Calculated properties

| crystal | space group | case | experimental value | functional | result |
|---|---|---|---|---|---|
| Mg2ZnO3 | P-3m1 | Na substituting for Mg, 1 in 8 | - | r2SCAN meta-GGA | lattice constant a 3.005 Å; lattice constant c 7.347 Å; mean distance from the doped site to its 6 nearest neighbours 2.226 Å; change in volume per atom 1.486 % |
| Ga4Se3S | P3m1 | I substituting for Se (site 1 of 3), 8.33% I | - | PBE+D3(BJ) | lattice constant a 3.767 Å; lattice constant c 15.90 Å; mean distance from the doped site to its 3 nearest neighbours 2.784 Å; change in volume per atom 2.177 % |
| rhombohedral ZIS | - | antimony substitutional on sulfur (next to 3 In), dopant: Sb, 6.25% | - | r2SCAN+D3(BJ) | lattice constant a 3.850 Å; lattice constant c 37.69 Å; mean distance from the doped site to its 3 nearest neighbours 2.883 Å; change in volume per atom 1.621 % |
| BiSbSeTe$_2$ | P2$_1$/m, #11 | arsenic substitutional on tellurium (next to 2 Bi and 1 Sb), dopant: As, 25% | - | PBE+D3(BJ) | lattice constant a 7.188 Å; lattice constant b 4.184 Å; lattice constant c 9.915 Å; mean distance from the doped site to its 3 nearest neighbours 2.800 Å; change in volume per atom -5.365 % |
| vanadium(V) oxide | - | (010)-cut slab, ~12 Å thick | - | GGA-PBEsol | lattice constant a 3.540 Å; lattice constant b 4.336 Å; mean distance to the nearest neighbour 1.692 Å; height between the outermost atoms 10.12 Å |
| WMo3S8 | Imm2 | Fe substituting for Mo (site 2 of 2), 1 in 6 | - | PBE+D3(BJ) | lattice constant a 3.148 Å; lattice constant b 24.04 Å; lattice constant c 5.454 Å; mean distance from the doped site to its 6 nearest neighbours 2.324 Å; change in volume per atom -0.595 % |
| Pt$_2$Si$_3$ (platinum silicide) | P6$_3$/mmc, #194 | - | Pt2Si3 (P63/mmc): a = 3.841, c = 11.924 Å (film, X-ray diffraction) | GGA-PBEsol | lattice constant a 3.904 Å; lattice constant c 11.97 Å; density 9.970 g/cm³; mean distance to the nearest neighbour 2.455 Å; shortest distance between two atoms 2.412 Å |
| ZrSSe | C2/m | N substituting for S, 12.5% N | - | PBE+D3(BJ) | lattice constant a 13.28 Å; lattice constant b 3.666 Å; lattice constant c 6.353 Å; mean distance from the doped site to its 3 nearest neighbours 2.064 Å; change in volume per atom -1.934 % |